DFT results

At the CAM-B3LYP level, MgBi₂O₆ (space group P4₂/mnm) (+1% (001) biaxial strain, out-of-plane dimension fixed) shows a theoretical electronic band gap of 3.9 eV. When unstrained MgBi2O6 (P42/mnm) is measured, the optical gap is 1.8 eV (diffuse reflectance).

According to hybrid DFT (HSE06), BaSrS2O6 (space group R-3) has a theoretical electronic band gap of 6.0 eV.

According to PBEsol+D3(BJ), aluminum nitride (space group R3m) ([0001] axis strained by +1.6%, remaining dimensions unchanged) has a theoretical electronic band gap of 3.7 eV. When unstrained AlN (P63mc) is measured, the band gap is 6.28 eV.

At the PBEsol+SOC level, R-phase bismuth ferrite shows a theoretical electronic band gap of 0.8 eV.

At the r2SCAN+D4+SOC level, CsRbCd₂P₂ (space group P4mm) (+1.6% (001) biaxial strain, out-of-plane dimension fixed) shows a theoretical electronic band gap of 0.7 eV.

According to DFT (LDA), W₂IrRu (space group Cmmm) has a theoretical electronic band gap of 0.0 eV.

At the DFT (r2SCAN) level, LaInSe₃ (space group P2₁/m) shows a theoretical electronic band gap of 1.2 eV.

At the hybrid DFT (HSE06) level, Ti₆Nb₂MoNi₃ (space group Cmmm) shows a theoretical electronic band gap of 0.0 eV.

According to evGW0@r2SCAN, rubidium tribromide (space group P1̄) has a theoretical electronic band gap of 4.3 eV.

At the hybrid DFT (HSE06) level, Ga2STe2 (space group Imm2) shows a theoretical electronic band gap of 2.4 eV.

At the hybrid DFT (HSE06) level, Sr₂ZnO₃ (space group Immm) shows a theoretical electronic band gap of 3.7 eV.

At the DD-r2SCANH level, Bi₂O₂BrI (space group P4mm) shows a theoretical electronic band gap of 2.6 eV. Measurements on Bi2O2BrI (alloy, P4/nmm) find a band gap of 1.86 eV (optical absorption edge).